Within PBEsol, lithium tantalum niobium oxide (Li<sub>2</sub>TaNbO<sub>6</sub>) (R3, #146) is found to have a calculated energy gap of 4.06 eV.
Within PBE0, Ge<sub>2</sub>TeSe (R3m, #160) (ε<sub>biax</sub> = -3% in the (0001) plane, all other strains zero) is found to have a calculated energy gap of 0.51 eV.
Within PBE, a 2D slab of LuInAsCl is found to have a calculated energy gap of 1.64 eV.
Within AM05, cubic trivanadium silicide (with the lattice vectors of V<sub>3</sub>Ge) is found to have a calculated energy gap of 0.00 eV. In the lab, unstrained V3Si (Pm-3n) shows a band gap of 0 eV (a metal, no gap).
3C-silicon carbide (biaxial ε<sub>∥</sub> = -1%, (001) plane) was studied in GFN1-xTB (tight binding), where its calculated energy gap equals 1.87 eV. In the lab, unstrained SiC (beta, F-43m) shows a band gap of 2.4 eV.
rubidium copper aluminum oxide (RbCuAl<sub>2</sub>O<sub>4</sub>) (P-6m2, #187) (at 9 GPa) was studied in PBEsol, where its calculated energy gap equals 0.00 eV.
niobium zirconium nitride (NbZrN<sub>2</sub>) (P3m1, #156) (applied [0001]–[1-100] shear of +0.75%) was studied in vdW-DF, where its calculated energy gap equals 0.00 eV.
rhombohedral lanthanum aluminate (at 3 GPa) was studied in HSE06, where its calculated energy gap equals 5.51 eV. Measurements on LaAlO3 (R-3c) at ambient pressure find a band gap of 5.6 eV (single crystal, optical measurement).